Calculated properties

| Formula | Symmetry | System | Functional | Cell volume per atom [Å³ per atom] | measured |
|---|---|---|---|---|---|
| Sc4NiPt3Sb4 | P-43m | - | r²SCAN | 20.8 | - |
| Ba3PtO4 | I4/mmm | +1% (001) biaxial strain | HSE | 18.4 | - |
| WMo2Cr | F-43m | -2.25% (001) biaxial strain | MACE-MPA-0 (machine-learned potential) | 14.4 | - |
| SbTeI | P3m1 | - | r2SCAN+D3(BJ) | 36.4 | SbTeI (C2/m): volume 34.63 Å³/atom (diffraction) |